First-principles data

PBE gives L12 Au<sub>3</sub>Pd in Pm-3m, cubic a mean atomic volume of 17.3 Å3/atom. RPBE gives Yb in Fm-3m a speed of sound for longitudinal waves of 2.08 km s⁻¹, a speed of sound (shear) of 1.25 km s⁻¹ and a Θ<sub>D</sub> of 114 K. Experiment gives Yb (fcc, Fm-3m) a longitudinal speed of sound of 1820 m/s. Experiment gives Yb (phase not stated) a Debye temperature of 118 K (low-temperature value). r²SCAN predicts that monoclinic Ti<sub>3</sub>Nd<sub>2</sub>BaO<sub>10</sub> in P2<sub>1</sub>/m, monoclinic (remark: it relaxed far from the starting structure) has an ε<sub>s</sub> of 95.8. Experimentally, Ti3Nd2BaO10 (phase not stated) has a static permittivity of 60 (ceramic, at 4.2 GHz). rVV10 gives orthorhombic BiPS<sub>4</sub> in Ibca, orthorhombic a lattice parameter along the a axis of 11.095 Å, a b lattice parameter of 10.778 Å and a c of 19.638 Å. Experimentally, BiPS4 (Ibca) has a = 10.601, b = 11.112, c = 19.661 Å (diffraction, on the paper's own axes).